First-principles data

Compound	Space group	System	Method	Remark	Result	measured
Zn2SeTe	R3m	+1% uniaxial strain along [0001]	CHGNet 0.3.0 (machine-learned potential)	-	lowest optical-branch frequency at the BZ center (negative for an imaginary mode) 32.27 1/cm	-
As6Ga7P	R3m, rhombohedral	-3.6% biaxial strain in the (0001) plane, other dimensions held	PET-MAD-S 1.6 (machine-learned potential)	-	strain energy 33.02 meV/atom; ⟨σ∥⟩ (tension positive) -7.111 GPa	-
O8V3W	Cmmm, orthorhombic	on the lattice of Nb3WO8	LAK	-	electronic density of states near the Fermi level (within about 0.4 eV) 0.305 states/eV per atom; spin polarisation in the vicinity of the Fermi level 99.66 %; maximum site-projected spin moment 1.766 μ_B	-
51R-silicon carbide	-	-0.8% biaxial strain in the (0001) plane	Tersoff (force field)	-	strain energy 2.486 meV/atom; ⟨σ∥⟩ (tension positive) -4.884 GPa	-
GeSiTi2	C2/m, monoclinic	+1% biaxial strain in the (001) plane	GGA-PBE	doubtful	mean Fermi velocity ⟨vF⟩ 3.665 10⁵ m/s	-
Zn6SSe3Te2	P3m1	at 1.5 GPa	optB88-vdW	-	directionally averaged hole effective mass (harmonic mean) 0.236 mₑ	-
SrPbSn2O6	P4/mmm	-	r2SCAN meta-GGA	-	atomic volume 13.5 Å³/atom	-
MgSe2Zn	R-3m, rhombohedral	+2% uniaxial strain along [0001], other dimensions held	GGA-PBEsol	-	electron effective mass m* 0.20 mₑ	-
CrVBi2	P-3m1	-	PET-OMat-S (machine-learned potential)	-	stiffness matrix element C44 61.83 GPa; Voigt-Reuss-Hill Poisson ratio ν_VRH 0.311; polycrystalline longitudinal sound velocity 3.471 km/s; transverse sound velocity vt of the polycrystalline aggregate 1.819 km/s; elastic-constant Debye temperature TD 212.8 K	-
HfNbS4	-	nanosheet	GGA-PBEsol	-	electron work function 5.54 eV	-
wurtzite magnesium selenide	P63mc, hexagonal	-	r2SCAN meta-GGA	-	density 3.274 g/cc; mean nearest-neighbour distance 2.570 Å; cell length a 4.216 Å; c 6.806 Å; average Mg-site bond length (4 nearest neighbors) 2.572 Å	a = 4.145, c = 6.723 Å (hexagonal); MgSe (phase not stated): density 4.21 g/cm³
Ga3P2Sb	P3m1, trigonal	-	PET-OMAD-S (machine-learned potential)	-	stiffness matrix element C44 32.84 GPa; Voigt-Reuss-Hill Poisson ratio ν_VRH 0.272; Vickers hardness (empirical model) 5.367 GPa; polycrystalline longitudinal sound velocity 4.861 km/s; transverse sound velocity vt of the polycrystalline aggregate 2.722 km/s; elastic-constant Debye temperature TD 318.7 K	-
AlGaO3	R3m, rhombohedral	+1.6% biaxial strain in the (11-20) plane	GGA-PBEsol	-	perpendicular strain ε⊥ along the (11-20) normal -1.295 %	-
AgORb	I4/mmm, tetragonal	-0.5% biaxial strain in the (001) plane	r2SCAN meta-GGA	-	atomic volume 24.2 Å³/atom	unstrained AgORb (I4/mmm): volume 23.74 Å³/atom (diffraction)
CoIr2NiSi4	Pm, monoclinic	-1.5% biaxial strain in the (001) plane, other dimensions held	GGA-PBE	-	mean nearest-neighbour distance 2.332 Å; min. Si–1NN distance 2.296 Å; distance from Si to its farthest first-shell neighbor 2.720 Å	-
CoMoSi4	P4/mmm, tetragonal	-	GGA-PBE	-	atomic volume 14.2 Å³/atom	-